First-principles data

We ran DFT-PBE on Ti4InAlP2 [P-6m2, no. 187] and found that its energy of formation is -0.72 eV/atom.

We ran PET-OMat-S (machine-learned potential) on D023 HfAl3 [I4/mmm] (+2% biaxial strain in the (110) plane) and found that its volume is 17.7 Å³/atom.

We ran DFT-PBEsol on FeCo6Pt [P4/mmm, no. 123] and found that its density of states within about 0.2 eV of the Fermi level is 1.159 states/eV per atom, its spin polarisation near the Fermi level is -63.33 % and its largest spin moment on one atom is 2.545 μB.

When MgAl [R-3m, no. 166] is calculated with MEAM (force field), the elastic constant C44 is 25.98 GPa, the Poisson's ratio (Hill average) is 0.296, the longitudinal speed of sound in a polycrystal is 6.169 km/s, the transverse speed of sound in a polycrystal is 3.322 km/s and the elastic Debye temperature is 407.5 K.

When TaSTe [P-6m2, no. 187] is calculated with PBE+D3(BJ), the density of states at the Fermi level is 1.415 states/eV per atom.

When WMoO6 [P4/n, no. 85] ((001) plane strained biaxially by +2.4%) is calculated with HSE06@PBE, the computed smallest direct gap is 1.805 eV.

When HfWC [P3m1, no. 156] is calculated with PET-OMat-S (machine-learned potential), the volume is 14.2 Å³/atom.

We ran DFT-PBEsol on SiGe [R-3m] and found that its volume is 21.5 Å³/atom.

We ran revPBE+D3(BJ) on SrSbSe2F [P4/nmm, no. 129] ((001) plane strained biaxially by -2.4%) and found that its volume is 23.0 Å³/atom.

We ran DFT (LDA) on PbRu3O8 [Cmmm, no. 65] ((001) plane strained biaxially by -1%) and found that its density of states within about 0.4 eV of the Fermi level is 0.552 states/eV per atom, its energy relative to the unstrained cell is 2.386 meV/atom and its mean in-plane stress, positive in tension is -2.985 GPa.

When TaNbRu5Pt [Pmm2, no. 25] is calculated with PET-OMat-S (machine-learned potential), the lowest optical phonon at the zone centre (negative if imaginary) is 105.1 cm⁻¹.

When hexagonal boron nitride is calculated with rev-vdW-DF2, the mean electron mass is 0.52 m_e.

When BaCaTi2O6 [P4/mmm] (+1% uniaxial strain along [001]) is calculated with r2SCANh, the computed smallest direct gap is 3.111 eV.

When SiC7 [P-43m] (+2% biaxial strain in the (001) plane) is calculated with DFT-PBEsol, the volume is 7.0 Å³/atom.

We ran DFT-PBEsol on Pt2GeSi [P21/m] and found that its density of states within about 0.2 eV of the Fermi level is 0.263 states/eV per atom.

When α-cristobalite SiO2 [P41212] (+1.5% biaxial strain in the (001) plane, other dimensions held) is calculated with DFT-PBEsol (remark: without LO-TO splitting), the top optical phonon is 1188 cm-1. In the lab, unstrained SiO2 (P41212) shows a highest zone-centre phonon of 1196 cm⁻¹ (powder, infrared spectroscopy).

We ran PBE+D3(BJ) on vanadium disulfide (VS2) [P-3m1, no. 164] and found that its density of states within about 0.2 eV of the Fermi level is 0.687 states/eV per atom, its mean Fermi velocity is 3.398 10⁵ m/s, its shear modulus (Hill average) is 44.79 GPa, its Young's modulus (Hill average) is 106.0 GPa, its elastic constant C11 is 195.9 GPa and its elastic constant C12 is 32.22 GPa.

When Hf2Zr3O10 [I4/mmm, no. 139] ((001) plane strained biaxially by +3.6%) is calculated with mBJ, the mean electron mass is 1.26 m_e.

We ran DFT-PBEsol on hexagonal YPdAl ((11-20) plane strained biaxially by -2%) and found that its density of states within about 0.2 eV of the Fermi level is 0.709 states/eV per atom.

When KAg2BN2 [I4/mmm, no. 139] is calculated with DFT-r2SCAN, the volume is 15.1 Å³/atom.

When NaV2O5 [Pmmn] (started as Pmn21) is calculated with DFT-PBEsol, the volume is 12.2 Å³/atom. When NaV2O5 (Pmmn) is measured, the volume is 12.12 Å³/atom (diffraction).

We ran SevenNet-0 (machine-learned potential) on LaDyAl2O6 [R32] (remark: without LO-TO splitting) and found that its top optical phonon is 731 cm-1.

When SnGe3Si2N8 [Pm, no. 6] (+2.4% axial strain in the [100] direction) is calculated with DFT-PBEsol (remark: doubtful), the hole mass (harmonic mean over directions) is 1.662 m_e.

When TaReS4 [P-6m2, no. 187] is calculated with optB88-vdW, the elastic constant C33 is 73.06 GPa, the elastic constant C44 is 12.90 GPa and the Poisson's ratio (Hill average) is 0.310.

We ran DFT-PBEsol on tantalum monocarbide (TaC) [P3m1, no. 156] and found that its density of states within about 0.2 eV of the Fermi level is 0.456 states/eV per atom.

We ran r2SCAN+rVV10 on TaSnS2Se2 [P3m1, no. 156] and found that its density of states within about 0.2 eV of the Fermi level is 0.445 states/eV per atom.

We ran GFN1-xTB (tight binding) on lead(II) telluride (PbTe) [P6_3/mmc, no. 194] ((0001) plane strained biaxially by -1.5%) and found that its energy relative to the unstrained cell is 3.198 meV/atom and its mean in-plane stress, positive in tension is -1.157 GPa.

We ran DFT-PBEsol on FeB-type TiSi [Pnma] (+3% uniaxial strain along [100], other dimensions held) and found that its mean distance to the nearest neighbour is 2.479 Å, its shortest distance from Si to its first shell of neighbours is 2.402 Å and its longest distance from Si to its first shell of neighbours is 2.787 Å.

When Sn3Si5 [P-43m, no. 215] is calculated with DFT-r2SCAN, the lowest optical phonon at the zone centre (negative if imaginary) is 74.50 cm⁻¹.

When MnPtSb [F-43m, no. 216] is calculated with DFT (LDA), the volume is 18.8 Å³/atom. In experiments on it, the volume is 19.96 Å³/atom (diffraction).

When WMoN2 [P-6m2] (-1% biaxial strain in the (0001) plane) is calculated with PET-MAD-S 1.6 (machine-learned potential), the energy relative to the unstrained cell is 3.294 meV/atom and the mean in-plane stress, positive in tension is -5.511 GPa.

We ran SevenNet-l3i5 (machine-learned potential) on Ge9Sn2Si [Cm, no. 8] and found that its volume is 25.1 Å³/atom.